Computed values

formula & space group & system & method & remark & result & experimental value \\
\hline
ZrTeS4 & C2/m & - & r²SCAN+D3(BJ) & without LO-TO splitting & highest Γ-point phonon frequency 319 cm-1 & - \\
Rh$_{2}$Au$_{3}$ intermetallic & I4/mmm, #139 & - & DFT-r2SCAN & - & lowest zone-center optical phonon frequency (negative if imaginary) 56.10 cm-1 & - \\
cesium rubidium telluride (CsRbTe) & P4/nmm, #129 & -3% biaxial strain parallel to (001) & DFT-r2SCAN & without LO-TO splitting & highest Γ-point phonon frequency 87 cm-1 & - \\
Cd2PbSTe2 & P3m1 & on the lattice of Cd2HgSTe2 & DFT-PBEsol & - & calculated E$_{g}$ (direct) 1.034 eV & - \\
ZrTiSi & I4/mmm & - & DFT-r2SCAN & - & phonon-limited in-plane resistivity ρ$_{ab}$ at 300 K 38.21 uOhm cm; phonon-limited electrical resistivity ρ$_{c}$ at 300 K 40.51 uOhm cm; EPC constant λ 0.549; electronic mean free path ℓ at 300 K 3.316 nm & - \\
silver hafnium chloride (Ag$_{2}$HfCl$_{6}$) & R$\bar{3}$, #148 & - & AM05 & - & cell volume per atom 25.8 Å³/atom & - \\
tantalum copper germanide (TaCuGe) & P4/nmm, #129 & - & DFT-PBEsol & - & product of resistivity and electron mean free path in the ab plane 31.47 10⁻¹⁶ Ω m²; product of resistivity and electron mean free path along the c direction 31.39 10⁻¹⁶ Ω m²; Poisson's ratio (Voigt–Reuss–Hill average) 0.325; longitudinal acoustic velocity (polycrystalline average) 4.914 km s⁻¹; transverse elastic wave velocity in the polycrystal 2.504 km s⁻¹; Θ$_{D}$ (elastic) 343.6 K & - \\
Ga$_{2}$ZnGeN$_{4}$ & Pmm2, #25 & using the ZnGa$_{2}$SnN$_{4}$ cell parameters & optB88-vdW & - & calculated E$_{g}$ (direct) 0.222 eV & unstrained Ga2ZnGeN4 (alloy, P63mc): band gap = 3.02 eV \\
Ga$_{3}$Hg$_{3}$Te$_{2}$SeI$_{3}$ & P31m, #157 & - & HSE06+D3 & - & cell volume per atom 32.7 Å³/atom & - \\
K2NaIrH6 & Fm-3m & +0.8% biaxial strain in the (110) plane & DFT-PBEsol & without LO-TO splitting & highest Γ-point phonon frequency 2026 cm-1 & - \\
HfV$_{5}$ intermetallic & P$\bar{3}$m1, #164 & - & PET-MAD-S 1.6 (machine-learned potential) & - & cell volume per atom 14.9 Å³/atom & - \\
MgY$_{2}$Ir$_{2}$ intermetallic & Immm, #71 & at 1.5 gigapascals & PET-OMat-S (machine-learned potential) & without LO-TO splitting & highest Γ-point phonon frequency 321 cm-1 & - \\
ScInN2 & I41/amd & at 2.5 GPa & DFT-PBEsol & - & calculated band gap E$_{g}$ 1.59 eV & - \\
TeSe$_{2}$ & R$\bar{3}$m, #166 & - & vdW-DF-C09 & - & cell volume per atom 27.6 Å³/atom & - \\
Al$_{2}$AsSb & P3m1, #156 & - & DFT-PBEsol & - & cell volume per atom 25.9 Å³/atom & - \\
Sb$_{2}$SO$_{6}$ & C2/c, #15 & - & DFT-PBEsol & without LO-TO splitting & highest Γ-point phonon frequency 1128 cm-1 & - \\
beta-Mg$_{2}$Si & - & at 6 gigapascals & DFT (LDA) & - & cell volume per atom 18.7 Å³/atom & Mg2Si (Fm-3m) at ambient pressure: volume = 21.22 Å³/atom (diffraction) \\
AgAu$_{4}$Sn intermetallic & F$\bar{4}$3m, #216 & - & DFT-HSE06 & - & cell volume per atom 19.8 Å³/atom & - \\
La$_{4}$RuIr intermetallic & Cmmm, #65 & - & mBEEF & - & electronic DOS in a window of about ±0.2 eV centered on the Fermi energy 0.640 states/eV per atom & - \\
scheelite-type VScO$_{4}$ & I4$_{1}$/a, #88 & - & HSE03 & - & calculated band gap E$_{g}$ 3.65 eV & VScO4 (I41/amd): optical gap = 3.49 eV (77 K, lowest band of the luminescence excitation spectrum) \\
chalcopyrite SnCdP$_{2}$ & - & +3% shear, axes [110] and [001] & DFT-HSE06 & - & lowest zone-center optical phonon frequency (negative if imaginary) 62.34 cm-1 & - \\
GeAs$_{2}$Te$_{4}$ & R$\bar{3}$m, #166 & +2.4% biaxial strain parallel to (0001) & rVV10 & without LO-TO splitting & highest Γ-point phonon frequency 169 cm-1 & - \\
RuRh intermetallic & Pmmn, #59 & using the RuPt cell parameters & DFT-PBEsol & - & average nearest-neighbor distance 2.682 Å; mean bond length between the Rh site and its 12 nearest neighbours 2.724 Å & - \\
InGaSSe & Cm & - & MN15 & - & calculated E$_{g}$ (direct) 3.667 eV & - \\